Crystal & Symmetry & Theory & Volume per atom [Å³ per atom] & measured \\
\hline
Y$_{2}$CoGe$_{4}$ & Amm2, #38 & r²SCAN & 19.2 & - \\
Ta$_{4}$WRu & P4/mmm, #123 & r²SCAN & 16.8 & - \\
Hf$_{2}$CS MAX phase & - & r²SCAN & 14.8 & - \\
Ni4SnSb12 & Im-3 & r²SCAN & 23.3 & - \\
Na$_{2}$UNpN$_{4}$ & P2/m, #10 & r²SCAN & 14.9 & - \\
CoRuF6 & P1 & r²SCAN+U & 12.1 & - \\
La$_{2}$MgPt$_{4}$Sn$_{3}$ & P-4m2, #115 & r²SCAN & 22.4 & - \\
RbKPuF$_{6}$ & P-31c, #163 & r²SCAN & 21.8 & - \\
Sc6PtSn2 & P-62m & r²SCAN & 22.7 & - \\
CsNpF$_{6}$ & R-3, #148 & r²SCAN & 19.2 & - \\
TiTaPt2 & P4/mmm & r²SCAN & 15.7 & - \\
Tl$_{3}$PmHo$_{2}$Se$_{6}$ & C2/m, #12 & r²SCAN+rVV10 & 28.7 & - \\
LiCmCl4 & I41/a & r²SCAN & 23.6 & - \\
RbRu(SO$_{4}$)$_{2}$ & C2/m, #12 & r²SCAN & 14.4 & - \\
La$_{8}$Al$_{2}$Sn & Immm, #71 & r²SCAN & 31.9 & - \\
Mg$_{11}$Pd$_{4}$Pt$_{9}$ & Cmmm, #65 & r²SCAN & 15.6 & - \\
ThMgPd2Ge2 & P-3m1 & r²SCAN & 18.9 & - \\
La4ScMg & P4/mmm & r²SCAN & 33.5 & - \\
K$_{2}$PdH$_{4}$ & I4/mmm, #139 & r²SCAN & 18.5 & - \\
Mn3FeSn2(PO4)6 & P1 & r²SCAN+U & 12.4 & - \\
CaFe$_{2}$Ga$_{9}$ & P6/mmm, #191 & r²SCAN & 16.8 & - \\
Ca$_{6}$PtAg$_{5}$ & Cmmm, #65 & r²SCAN & 24.2 & - \\
Ti6RuSb2 & P-62m & r²SCAN & 17.9 & - \\
HfRhPt$_{2}$ & P4/mmm, #123 & r²SCAN & 15.7 & - \\
YbB$_{12}$ & Fm-3m, #225 & r²SCAN & 8.0 & volume = 7.98 Å³/atom (130 K, diffraction) \\
Co$_{2}$Ni$_{3}$Pt$_{4}$ & C2/m, #12 & r²SCAN & 13.1 & - \\
Sr$_{2}$Ga & C2/m, #12 & r²SCAN+rVV10 & 39.4 & - \\
SrRh(BO$_{3}$)$_{2}$ & R-3, #148 & r²SCAN & 11.4 & - \\
Ti5Sn3Se & P63/mcm & r²SCAN & 18.4 & - \\
BaPt$_{2}$In$_{9}$ & P6/mmm, #191 & r²SCAN & 25.8 & - \\
Pd$_{3}$SnO$_{6}$ & Cmmm, #65 & r²SCAN & 11.7 & - \\
Ba$_{2}$Cu$_{2}$PtO$_{6}$ & Cm, #8 & r²SCAN+U & 14.4 & - \\